Calculated properties

rock-salt germanium(II) telluride by SevenNet-0 (machine-learned potential) → longitudinal sound velocity v$_{l}$ (polycrystalline) 4.183 km/s, transverse acoustic velocity v$_{T}$ in polycrystalline form 2.422 km/s, elastic Debye temperature θ$_{D}$ 266.4 K; vs experiment: GeTe (R3m): longitudinal speed of sound = 3.3 km/s (polycrystal, resonant ultrasound spectroscopy), transverse speed of sound = 1.8 km/s (polycrystal, resonant ultrasound spectroscopy), Debye temperature = 166 K (calorimetric, low-temperature limit)
Cd$_{6}$ZnSTe$_{6}$ (Cm), -0.5% biaxial strain in the (100) plane by PET-OMat-S+D3(BJ) (machine-learned potential) → mean atomic volume 32.0 Å³/atom
LaCu$_{2}$ (P6/mmm) by DFT-PBEsol → mean atomic volume 19.8 Å³/atom; vs experiment: volume = 20.76 Å³/atom (diffraction)
Nb$_{6}$SiAs (Pm-3) by MACE-MPA-0 (machine-learned potential) → enthalpy of formation -0.38 eV atom⁻¹
KLaTi2O6 (P4/mmm), -1.2% biaxial strain in the (001) plane by PET-OMat-S+D3(BJ) (machine-learned potential) → strain energy 3.648 meV/atom, average of the two in-plane principal stresses (tension taken as positive) -4.159 GPa
LiAuCl2 (P3m1) by DFT-PBEsol → electron effective mass m* 0.34 m0
ordered W$_{0.5}$Mo$_{0.5}$ (Cmme), +1.6% biaxial strain in the (001) plane by DFT-PBEsol → mean atomic volume 15.8 Å³/atom
ordered RuGe$_{0.25}$Si$_{0.75}$ (R3) by DFT-PBEsol → enthalpy of formation -0.60 eV atom⁻¹
ordered In$_{0.5}$Ga$_{0.5}$As (Aem2) by PBE0 → computed E$_{g}$ (direct) 1.461 eV; vs experiment: In0.5Ga0.5As (alloy, F-43m): band gap = 0.81 eV
layered hexagonal scandium(III) nitride by GW (G0W0@PBE) → computed band gap E$_{g}$ 1.42 eV; vs experiment: ScN (Fm-3m): band gap = 0.9 eV
FeCoNi$_{2}$ (Fm-3m) by DFT-PBE → mean atomic volume 11.3 Å³/atom
L12 PtNi$_{3}$ (Pm-3m), at 4 GPa by PET-OMat-S (machine-learned potential) (remark: without LO-TO splitting) → highest optical phonon frequency at Γ 266 1/cm
NiCu7 (C2/m), +2.4% biaxial strain in the (001) plane by GFN1-xTB (tight binding) → strain energy 4.975 meV/atom, average of the two in-plane principal stresses (tension taken as positive) 2.067 GPa
FeNiP$_{2}$Br$_{2}$ (Pm), at 3 GPa by DFT-PBEsol → mean atomic volume 16.1 Å³/atom
TiMoN$_{2}$ (P3m1) by WC → average DOS within approximately ±0.4 eV of the Fermi level 0.404 states/eV per atom
Cs$_{2}$CdPbCl$_{6}$ (Fm-3m) by DFT-PBEsol → electron effective mass m* 0.33 m0
HfTiO4 (Cmmm) by RPBE (remark: doubtful: it includes the strain energy of another functional's geometry) → energy relative to the P-4m2 phase -92.96 meV/atom
K2AuInBr6 (Fm-3m) by HSEsol → computed band gap E$_{g}$ 0.00 eV
ordered Mg$_{0.8}$Zn$_{0.2}$O (R-3m) by SevenNet-l3i5 (machine-learned potential) → bulk modulus 145 GPa
RuNi (Pm-3m) by DFT-PBE → enthalpy of formation 0.27 eV atom⁻¹
ordered MoS$_{1.5}$Se$_{0.5}$ (P3m1), -3% uniaxial strain along [0001] by GFN1-xTB (tight binding) (remark: doubtful: it relaxed to a cell whose proportions differ from the given one's by over 8%) → mean atomic volume 18.0 Å³/atom
ordered Mg$_{0.5}$Zn$_{0.5}$SnO$_{3}$ (R3), +3% biaxial strain in the (11-20) plane by rigid-ion Morse (force field) → strain energy 14.58 meV/atom, average of the two in-plane principal stresses (tension taken as positive) 6.162 GPa
CdPd (Pm-3m) by DFT-r2SCAN → computed band gap E$_{g}$ 0.00 eV
AgCuAl2 (P-6m2), -1.5% biaxial strain in the (0001) plane, other dimensions held by DFT-r2SCAN (remark: doubtful) → strain energy 6.006 meV/atom
Pd5AlI2, sheet, +1.5% uniaxial strain in its plane, at right angles to a shortest lattice vector, other dimensions held by DFT-PBEsol → work function 4.30 eV
ceria (ceric oxide), +1.5% biaxial strain in the (111) plane, other dimensions held by PBE+D3 → computed E$_{g}$ (direct) 2.041 eV; vs experiment: unstrained CeO2 (cubic fluorite, Fm-3m): smallest direct gap = 3.27 eV (powder, UV-vis absorption)
HfVN2F2 (Pm) by DFT-PBEsol → d$_{min}$(Hf–first shell) 2.011 angstrom, maximum distance from Hf to its first-shell neighbors 2.235 angstrom
Pb$_{6}$SeS$_{5}$ (C2/m) by DFT-PBE → mean atomic volume 27.6 Å³/atom
beta-bismuth(I) iodide, started as C2/m (form 1) by PBE+D3(BJ) → mean atomic volume 39.4 Å³/atom; vs experiment: volume = 39.78 Å³/atom (diffraction)
Cd3Hg3Be5ZnS12 (P31m), -4.5% biaxial strain in the (0001) plane by GLLB-SC → electron effective mass m* 0.21 m0
alpha-quartz silicon(IV) oxide, +1% biaxial strain in the (0001) plane by BKS (force field) → mean atomic volume 12.9 Å³/atom; vs experiment: unstrained SiO2 (P3221): volume = 12.57 Å³/atom (diffraction)
stannite-type copper cadmium tin selenide by DFT (LDA) → mean atomic volume 23.2 Å³/atom; vs experiment: volume = 24.26 Å³/atom (diffraction)